O in R-3m, at 1.5 GPa by HSE06+D3(BJ) -> largest on-site spin moment 0.833 Bohr magnetons, median optical transition energy E_med 17.29 eV
δ-AuSn in P6_3/mmc, +0.75% uniaxial strain along [0001] by LAK -> volume 25.0 Å³ per atom [expt.: unstrained AuSn (P63/mmc): volume = 22.35 Å³/atom (diffraction)]
Mo2Re2S5TeSe2 in Pm, +0.5% uniaxial strain along [100] by HSE06+D3(BJ) -> volume 17.8 Å³ per atom
Mo6Pt7 in R-3m, on the lattice of Ta6Pt7 by HISS -> N(E) within ~0.4 eV of E_F 0.580 states/eV per atom
ZrSeTe in C2 by PET-MAD-S 1.6 (machine-learned potential) (remark: doubtful: it includes the strain energy of another functional's geometry) -> E − E(C2/m ordering) 6.313 meV per atom
Nb2Mo5 in C2/m, -3% biaxial strain in the (001) plane by HISS -> N(E) within ~0.2 eV of E_F 0.384 states/eV per atom, strain energy per atom 47.94 meV per atom, mean in-plane stress σ_∥ (positive = tensile) -16.43 GPa
Hf2NbTl in Cmcm by DFT-HSE06 -> N(E) within ~0.2 eV of E_F 0.706 states/eV per atom
PuSi in Pm-3m by DFT-HSE06 -> volume 21.0 Å³ per atom [expt.: PuSi (Pnma): volume = 21.85 Å³/atom (diffraction)]
Ti2Ta2CoAl7 in Imm2, -1% biaxial strain in the (001) plane by DFT-r2SCAN -> N(E) within ~0.4 eV of E_F 0.482 states/eV per atom, spin polarisation near the Fermi level -6.81 %, largest on-site spin moment 1.319 Bohr magnetons
Ba4Pt in Pm-3m by DFT-PBEsol -> volume 48.4 Å³ per atom
LaCeCu2Ge2 in P-6m2 by DFT-PBEsol -> computed energy gap 0.00 eV
SrCrO2 in P4/mmm by DFT-PBEsol (remark: not the ground state) -> density 5.371 g/cc, average nearest-neighbour interatomic distance 2.108 angstrom, lattice parameter a 3.874 angstrom, c-axis lattice parameter 3.535 angstrom, mean distance d_avg of the 4 nearest atoms from the Cr site 1.937 angstrom
CSe2 in Pa-3, at 1 GPa by rVV10 -> computed energy gap 1.97 eV
BaPt2Si in P63/mmc by DFT-PBEsol -> c33 113.6 GPa, c44 19.15 GPa, Hill-averaged Poisson ratio 0.360, speed of sound (longitudinal, polycrystalline) 3.460 km/s, isotropic aggregate V_S 1.619 km/s, Debye temperature (elastic) 193.2 K
ZrPo in P6_3/mmc, +1% uniaxial strain along [1-100] by PET-MAD-S 1.6 (machine-learned potential) (remark: without LO-TO splitting) -> top zone-centre optical mode 165 cm-1
Zr4Ti4CdAg3 in I4mm by SevenNet-l3i5 (machine-learned potential) -> K_0 104 GPa
Ca2In in Cmcm, at 3 GPa by DFT-PBEsol -> N(E) within ~0.2 eV of E_F 0.740 states/eV per atom
cubic CdSe in F-43m by GW (G0W0@PBE) -> computed energy gap 1.27 eV [expt.: band gap = 1.7 eV (sphalerite, 300 K, direct)]
In2SeS in P-6m2, +2% biaxial strain in the (0001) plane, other dimensions held by r²SCAN+D4 -> electron effective mass 0.14 m0
ZrHfMoN3 in I4mm by DFT-PBEsol -> E_f -1.44 eV per atom
SrCu2GeS4 in P3_221 by DFT-HSE06 -> lattice parameter a 6.152 angstrom, c-axis lattice parameter 15.28 angstrom, density 4.135 g/cc, average nearest-neighbour interatomic distance 2.349 angstrom, distance from strontium to the closest atom in its first coordination shell 3.118 angstrom, first-shell Sr bond distance (max.) 3.890 angstrom [expt.: SrCu2GeS4 (trigonal): density = 4 g/cm³ (experimental density)]
Ru2PtNiAl4 in P4mm by DFT-PBEsol -> computed energy gap 0.00 eV
Mn3Ga2Si in Cmmm, on the lattice of Mn3Al2Si by OFR2 -> computed energy gap 0.00 eV
BeCaO2 in I-42d, +1% biaxial strain in the (001) plane by DFT-r2SCAN -> onset energy of strong light absorption (abs. coeff. 10/μm) 6.187 eV, R at 589 nm 9.247 %, n(589 nm) 1.874, imaginary refractive index (589 nm) 0.000, n(193 nm) 2.575, imaginary refractive index (193 nm) 0.357
Li6Sr4TaNbN8 in C2 by DFT-PBEsol -> volume 14.0 Å³ per atom
FeSbP in Pmn2_1 by DFT-PBEsol -> computed energy gap 0.00 eV
Rb2Cd2SbBi in P4mm by PET-MAD-S 1.6 (machine-learned potential) -> min. optical phonon freq. at Γ (imag. as negative) 40.93 cm-1
ScAl2N3 in Amm2 by DFT-HSE06 -> volume 11.0 Å³ per atom
Ag2SiO3 in P2_12_12_1, +0.75% biaxial strain in the (001) plane by DFT-HSE06 -> computed energy gap 2.07 eV
CsCoS2 in Immm by WC -> magnetization M 0.27 Bohr magnetons per atom
In6TeSe2S3 in P3m1, -3% uniaxial strain along [11-20], other dimensions held by r²SCAN+D3(BJ) -> computed direct band gap 0.196 eV
NiAl3 in P6_3/mmc, on the lattice of IrAl3 by DFT-r2SCAN -> average nearest-neighbour interatomic distance 2.492 angstrom, mean distance d_avg of the 11 nearest atoms from the Ni site 2.663 angstrom